First-principles data

[HISS] tetragonal AuCd₂InS₄ [I4̄2m]: volume = 24 A^3/atom
[GGA-PBEsol] Ta5Ru [Cmmm]: volume = 17 A^3/atom
[PET-OMAD-S (machine-learned potential)] MgMoN2 [P63/mmc], at 3 GPa: volume = 9 A^3/atom; vs lab value: MgMoN2 (P63/mmc) at ambient pressure: volume 9.68 Å³/atom (298 K, diffraction)
[PET-OMat-S (machine-learned potential)] fluorite-type CuAl₂: volume = 16 A^3/atom; vs lab value: CuAl2 (I4/mcm): volume 14.96 Å³/atom (diffraction)
[rVV10] trigonal Pt₃SeS₃Te₂ [P3m1], +2.4% (0001) biaxial strain: volume = 22 A^3/atom
[r²SCAN] orthorhombic InGa₃P₄ [Amm2]: volume = 23 A^3/atom
[r²SCAN] orthorhombic Mn₃CoB₂ [Fmm2]: volume = 9 A^3/atom
[GGA-PBEsol] TaAs [R3m]: volume = 17 A^3/atom
[PET-MAD-S 1.6+D3(BJ) (machine-learned potential)] rhombohedral InAl₄As₄Sb [R3m]: volume = 25 A^3/atom
[PET-MAD-S 1.6 (machine-learned potential)] rhombohedral Sc₂GeS [R3̄m]: volume = 19 A^3/atom
[GGA-PBEsol] tetragonal Mg₄ZnS₄Te [I4̄]: volume = 24 A^3/atom
[MACE-MPA-0 (machine-learned potential)] K2NaAgO2 [P-4m2]: volume = 18 A^3/atom